{"formula": "lithium hexafluorozirconate (Li2ZrF6)", "sg": "#162", "case": "-0.5% biaxial strain in the (0001) plane", "xc": "PBEsol", "energy relative to the unstrained cell [meV/atom]": 0.184, "mean in-plane stress, positive in tension [GPa]": -0.518}
{"formula": "LaBO3", "sg": "Pnma", "xc": "PBEsol", "longest distance from B to its first shell of neighbours [Å]": 1.378}
{"formula": "MgPt6Li", "sg": "#123", "xc": "r2SCAN", "density of states within about 0.2 eV of the Fermi level [states/eV per atom]": 0.716}
{"formula": "hexagonal Mg2Ni", "sg": "P6222", "case": "+0.75% biaxial strain in the (10-10) plane", "xc": "EAM (force field)", "volume [Å³/atom]": 19.3, "experiment": "unstrained Mg2Ni (P6222): volume 17.17 Å³/atom (diffraction)"}
{"formula": "Mn2LaBa2O7", "sg": "#139", "xc": "PBE+U", "formation energy [eV/atom]": -2.81}
{"formula": "Al2Ca3N4", "sg": "#15", "case": "-1% uniaxial strain along [001]", "xc": "PBE", "lattice constant a [Å]": 10.65, "lattice constant b [Å]": 8.312, "lattice constant c [Å]": 5.487, "density [g/cm³]": 3.150, "mean distance to the nearest neighbour [Å]": 2.093, "shortest distance from Al to its first shell of neighbours [Å]": 1.899, "experiment": "unstrained Al2Ca3N4 (monoclinic, first polymorph): density 3.097 g/cm³ (single crystal, calculated from X-ray cell)"}
{"formula": "NiCoRu", "sg": "#12", "case": "-1.5% uniaxial strain along [010]", "xc": "PBEsol", "net magnetic moment [μB/atom]": 0.59}
{"formula": "titanium orthosilicate (TiSiO4)", "sg": "#47", "case": "at 5 GPa", "xc": "r2SCAN", "volume [Å³/atom]": 9.0}
{"formula": "fluorite-type barium chloride", "case": "+0.5% uniaxial strain along [001]", "xc": "LDA", "remark": "doubtful", "hole mass (harmonic mean over directions) [m_e]": 1.039}
{"formula": "silica (SiO2)", "sg": "#70", "xc": "LDA", "hole mass (harmonic mean over directions) [m_e]": 2.299}
{"formula": "ordered Zr0.25Hf0.75Si", "sg": "#36", "case": "Cmc21 order with 50% unlike pairs", "xc": "r2SCAN", "formation energy [eV/atom]": -0.89}
{"formula": "zinc-blende aluminum phosphide", "case": "+1.6% biaxial strain in the (001) plane, other dimensions held", "xc": "PBE", "mean distance to the nearest neighbour [Å]": 2.412, "shortest distance from Al to its first shell of neighbours [Å]": 2.412, "longest distance from Al to its first shell of neighbours [Å]": 2.412}
{"formula": "β-silver metavanadate", "sg": "#8", "xc": "PBE+U", "volume [Å³/atom]": 13.1, "experiment": "AgVO3 (C2/c): volume 14.08 Å³/atom (diffraction)"}
{"formula": "W3V2C2N3", "sg": "#6", "xc": "LDA", "density of states within about 0.2 eV of the Fermi level [states/eV per atom]": 0.193}
{"formula": "ordered Ge0.125Si0.875", "sg": "#121", "xc": "PBE", "lattice constant a [Å]": 5.508, "lattice constant c [Å]": 11.02, "density [g/cm³]": 2.675, "mean distance to the nearest neighbour [Å]": 2.376, "shortest distance from Ge to its first shell of neighbours [Å]": 2.423, "longest distance from Ge to its first shell of neighbours [Å]": 2.423}
{"formula": "C54 TiSi2", "sg": "Fddd", "case": "-2% biaxial strain in the (001) plane", "xc": "LDA", "lattice constant a [Å]": 4.638, "lattice constant b [Å]": 7.975, "lattice constant c [Å]": 8.503, "density [g/cm³]": 4.394, "mean distance to the nearest neighbour [Å]": 2.505, "shortest distance from Ti to its first shell of neighbours [Å]": 2.517, "experiment": "TiSi2 (Fddd): a = 4.8, b = 8.27, c = 8.55 Å (quoted from Rosenkranz and Frommeyer, on the paper's own axes); unstrained TiSi2 (orthorhombic, Fddd): density 4150 kg/m³"}